Calculated properties

orthorhombic SrH2 in Pnma, same cell size and shape as BaH2
functional: MACE-MPA-0 (machine-learned potential)
bulk modulus: 20 GPa
measured: SrH2 (P63/mmc): bulk modulus = 42.4 GPa (extrapolated to zero pressure from above about 7 GPa, at room temperature, by x-ray diffraction under compression, on a powder)

CuGaO2 in R3m
functional: SevenNet-l3i5 (machine-learned potential)
bulk modulus: 101 GPa
measured: CuGaO2 (delafossite, R-3m): bulk modulus = 202 GPa (powder)

LiMg2Ga in Fm-3m
functional: MACE-MPA-0 (machine-learned potential)
bulk modulus: 32 GPa

matlockite-type SrFCl
functional: DFT-PBE
bulk modulus: 47 GPa
measured: bulk modulus = 61 GPa

rhombohedral In2CN in R-3m
functional: DFT (LDA)
bulk modulus: 156 GPa

HfNb2N3 in P4/mmm
functional: PET-OMAD-S (machine-learned potential)
bulk modulus: 278 GPa

ZnAl2Se4 in I-4
functional: PET-OMAD-S (machine-learned potential)
bulk modulus: 41 GPa
measured: bulk modulus = 43.7 GPa (defect chalcopyrite, second-order Birch-Murnaghan fit, high-pressure X-ray diffraction)

tetragonal HfZn2Ga in P4/mmm
functional: DFT-PBEsol
bulk modulus: 119 GPa

cubic perovskite CdZrO3
functional: DFT-PBEsol
bulk modulus: 169 GPa

rhombohedral GaLuO3 in R3c
functional: DFT-PBEsol
bulk modulus: 155 GPa

orthorhombic Te2MoO9 in Cmmm
functional: SevenNet-0 (machine-learned potential)
bulk modulus: 134 GPa

MnCoPt3Ni3 in P-4m2
functional: PET-OMat-S (machine-learned potential)
bulk modulus: 174 GPa

trigonal ZrWMo4N6 in P3m1
functional: PET-MAD-S 1.6 (machine-learned potential)
bulk modulus: 295 GPa

cubic Cr in Im-3m
functional: DFT-PBEsol
remark: doubtful
bulk modulus: 289 GPa
measured: bulk modulus = 160 GPa (298 K)

CaMgS2 in Fd-3m
functional: PET-MAD-S 1.6 (machine-learned potential)
bulk modulus: 70 GPa

trigonal MgSnAs2 in P3m1
functional: PET-OMAD-S (machine-learned potential)
bulk modulus: 45 GPa